First-principles data

When rubidium aluminum chloride (RbAlCl4) (Pnma, #62) is calculated with r2SCAN+rVV10, the computed band gap is 6.12 eV.
We ran r²SCAN on Lu4N2S3 (Pnnm, #58) and found that its volume per atom is 19.0 Å³ per atom.
When NaCoGeO4 (P-6, #174) (treated as non-magnetic) is calculated with r²SCAN, the volumetric mass density is 5.57 g cm⁻³ and the cohesive energy Ec is 4.68 eV per atom.
We ran r2SCAN+U fit to orders on Ca4NiO5 (R-3m) (transition: Néel) and found that its mean-field Néel temperature T_N from energy mapping is 54 K, its Weiss constant from a fit to ordered spin states is 49 K, its magnon bandwidth W from a fit to the energies of magnetic configurations is 20 meV and its magnon velocity from energy mapping is 1.0 km s⁻¹.
We ran r2SCAN+rVV10 on potassium beryllium phosphide (KBeP) (P6_3/mmc, #194) and found that its volumetric mass density is 2.13 g cm⁻³, its E_hull (compound itself excluded from the hull) is 25 meV/atom and its cohesive energy Ec is 3.35 eV per atom.
When Co(ClO2)Cl2 (Cmcm) is calculated with r2SCAN+U, the volumetric mass density is 2.68 g cm⁻³ and the E_hull (compound itself excluded from the hull) is 89 meV/atom.
When Li4AgI5 (I-4) is calculated with r2SCAN+rVV10, the magnetic moment per atom is 0.00 μB per atom.
When (Na2O)0.25(B2O3)0.75 (alloy, amorphous) is measured, the density is 2.266 g/cm³ (annealed glass, batch composition, Archimedes in kerosene). We ran PBE on NaB3O5 (sodium triborate) (Pc, #7) and found that its volumetric mass density is 2.35 g cm⁻³ and its cohesive energy Ec is 6.30 eV per atom.
When potassium palladium bromide (K2PdBr5) (P4/m, #83) is calculated with HSE06, the computed band gap is 1.12 eV.
When BiTaO4 (bismuth orthotantalate) (Cmc2_1, #36) is calculated with r²SCAN, the optical dielectric constant calculated with r2SCAN is 5.48.
When SiF4 (I-43m) is measured, the volume is 15.83 Å³/atom (diffraction). We ran r2SCAN+D4 on SiF4 (tetrafluorosilane) (I-43m, #217) and found that its volume per atom is 14.7 Å³ per atom.
We ran r²SCAN on the W-Pt compound W3Pt (P6_3/mmc, #194) and found that its E_f is 0.09 eV per atom.
When cesium rubidium gadolinium chloride (Cs2RbGdCl6) (Fm-3m, #225) is calculated with HSE06, the computed minimum direct energy gap is 6.29 eV.
When CoTiO2(OH)3 (P1, #1) is calculated with r2SCAN+rVV10, the volume per atom is 8.4 Å³ per atom.
We ran r²SCAN on hafnium iridium germanide (HfIrGe) (P-62m, #189) and found that its E_f is -0.89 eV per atom.
Experiment gives Cs2AgBiBr6 (Fm-3m) a smallest direct gap of 2.5 eV (film, optical absorption). Experiment gives Cs2AgBiBr6 (elpasolite (double perovskite), Fm-3m) a band gap of 2.19 eV (powder, indirect). We ran HSEsol on Cs2AgBiBr6 (CABB) (P4/mmm, #123) and found that its computed minimum direct energy gap is 0.81 eV, its computed band gap including spin-orbit coupling is 0.34 eV, its volumetric mass density is 4.96 g cm⁻³ and its E_hull (compound itself excluded from the hull) is 32 meV/atom.